Computed values

HSE06 predicts that defect chalcopyrite Ga2MnS4 (+3% (001) biaxial strain, out-of-plane dimension fixed) (remark: without LO-TO splitting) has a highest-frequency Γ mode without LO–TO splitting of 348 1/cm.

PET-OMAD-S (machine-learned potential) gives GeSi4Sn (space group Imm2) a bulk modulus B0 of 73 GPa.

HSE06 predicts that Pt2Ga2Al (space group P-3m1) (on the lattice of Ni2Ga2Al) has an average DOS within approximately ±0.2 eV of the Fermi level of 0.136 states/eV per atom.

r²SCAN gives CaSe3Sn2 (space group Immm) an electron band mass of 0.18 m_e.

GGA-PBEsol predicts that 4H-CSi has a lowest Γ-point phonon frequency excluding acoustic modes (imaginary reported as negative) of 188.2 1/cm, a direction-averaged lattice contribution to the thermal conductivity at 300 K of 414.3 W m-1 K-1, an in-plane (⊥ c) lattice thermal conductivity at 300 K of 443.9 W m-1 K-1, a κL along the c axis at 300 K of 355.1 W m-1 K-1 and a Tr(κL)/3 at 300 K with zero isotopic mass variance of 467.0 W m-1 K-1. Measurements on it find a thermal conductivity of 5 W/(cm K), or 500 W/(m K) (4H), a thermal conductivity of 480 W/(m K) (4H, single crystal, 5e+15 carriers per cm³, in the basal plane, 298 K, n-type, steady-state temperature difference) and a thermal conductivity of 345 W/(m K) (4H, single crystal, along c, 300 K, semi-insulating).

rigid-ion Morse (force field) predicts that Mg2O4Si (space group P-3m1) (uniaxially strained by +2.4% along [11-20]) has a volume per atom of 10.9 Å^3/atom. Experimentally, unstrained Mg2O4Si (Pnma) has a volume of 10.33 Å³/atom (298 K, diffraction).

r²SCAN gives BaSiSr (space group P42/mmc) a computed bandgap of 0.00 eV.

GGA-PBEsol predicts that Al3Ni5 (space group Cmmm) has a room-temperature resistivity of 10.3 micro-ohm cm.

HSE06 predicts that MgO6RuSn2 (space group C2/m) has a magnetic moment of 0.09 Bohr magnetons per atom.

GGA-PBEsol gives AsBr3CdCl3Rb (space group P1) (with the lattice vectors of RbCdSbBr3Cl3) a nearest-neighbor distance averaged over all atoms of 2.671 Å and a mean bond length between the As site and its 6 nearest neighbours of 2.594 Å.

r²SCAN gives Cu2RhSc (space group P4/mmm) a density ρ of 8.188 g/cm^3, a nearest-neighbor distance averaged over all atoms of 2.626 Å, a unit-cell edge length a of 3.713 Å, a c-axis lattice parameter of 4.044 Å and a mean bond length between the Cu site and its 12 nearest neighbours of 2.705 Å.

GGA-PBEsol predicts that Ca4SSe3 (space group Cmmm) (-3.6% biaxial strain parallel to (001)) has a lowest Γ-point phonon frequency excluding acoustic modes (imaginary reported as negative) of 80.64 1/cm, a direction-averaged optical dielectric constant of 5.871 and a mean long-wavelength refractive index of 2.423.

r2SCAN-L gives HfSn2Ti (space group P4/mmm) a computed bandgap of 0.00 eV.

LDA predicts that ZnSc2Au (space group Fm-3m) has a volume per atom of 17.8 Å^3/atom.

GGA-PBEsol gives Cs3H4Po4Rb (space group Imm2) a volume per atom of 34.8 Å^3/atom.

LDA gives AgRhS2 (space group P3m1) a computed Eg^dir of 0.671 eV.

HSE06+D3(BJ) gives PtSe2 (space group R-3m) (external pressure of 1 GPa) (remark: without LO-TO splitting) a highest-frequency Γ mode without LO–TO splitting of 247 1/cm.

PBEsol+D3(BJ) gives Ba2MgO3 (space group Immm) an E_form of -2.65 eV/atom.

GGA-PBEsol predicts that MoV (space group P4/mmm) (3/3 superlattice) has a θD from the mean sound velocity of 413.7 K.

HSEsol predicts that Cu4Zn5 (space group I4/mmm) (external pressure of 12 GPa) has a computed bandgap of 0.00 eV.

RS-DDH predicts that HfN6Ti2Zn3 (space group C2/m) has a computed Eg^dir of 1.865 eV.

GGA-PBEsol predicts that MnPt (space group Pmma) has a density ρ of 15.06 g/cm^3, a nearest-neighbor distance averaged over all atoms of 2.642 Å, a unit-cell edge length a of 4.325 Å, a b of 2.739 Å, a c-axis lattice parameter of 4.656 Å and a mean bond length between the Pt site and its 12 nearest neighbours of 2.697 Å.

LDA gives AlInIr6V4 (space group I4/mmm) (remark: doubtful: it includes the strain energy of another functional's geometry) a mixing energy relative to V2Ir3Al and V2Ir3In in the P4/mmm structure of 30.40 meV per atom.

MS-PBEl gives Si2CGe (space group P-4m2) (at 5 GPa) an average DOS within approximately ±0.2 eV of the Fermi level of 0.160 states/eV per atom and a mean magnitude of the group velocity on the Fermi surface of 4.617 10⁵ m/s.